LDA run on HfTiCN in P-6m2, (4,4) superlattice finished: mean atomic volume = 11 Å³ per atom
SevenNet-l3i5 (machine-learned potential) run on Ni2MnFe in P-6m2, 2 + 2 superlattice finished: mean atomic volume = 11 Å³ per atom
PBEsol run on WRuIr2 in Pmm2 finished: mean atomic volume = 14 Å³ per atom
PBEsol run on ErThAu2 in Pmma, (1,1) superlattice finished: mean atomic volume = 24 Å³ per atom
PBEsol+D3 run on ordered InP0.5Sb0.5 in P-4m2 finished: mean atomic volume = 30 Å³ per atom
PBEsol run on CuAu-ordered Al0.5Ga0.5N in P-4m2, (1,1) superlattice finished: mean atomic volume = 11 Å³ per atom
SevenNet-l3i5 (machine-learned potential) run on BiScO3 in R3c finished: mean atomic volume = 14 Å³ per atom [experiment: BiScO3 (C2): volume = 13.73 Å³/atom (diffraction)]
GFN1-xTB (tight binding) run on SnSi2Ge3 in Imm2 finished: mean atomic volume = 24 Å³ per atom
PBE run on ordered Ba0.5Sr0.5TiO3 in P4mm, (1,1) superlattice finished: mean atomic volume = 13 Å³ per atom
PBE run on AgLi2Bi in Fm-3m (remark: doubtful: the cell's symmetry or starting geometry may have kept it from a lower structure) finished: mean atomic volume = 19 Å³ per atom [experiment: AgLi2Bi (F-43m): volume = 19.10 Å³/atom (diffraction)]
GFN1-xTB (tight binding) run on ordered WS1.5Se0.5 in P3m1 finished: mean atomic volume = 17 Å³ per atom
PET-OMat-S (machine-learned potential) run on ordered Ba0.5Sr0.5Hf0.5Zr0.5O3 in P4mm, (1,1) superlattice finished: mean atomic volume = 15 Å³ per atom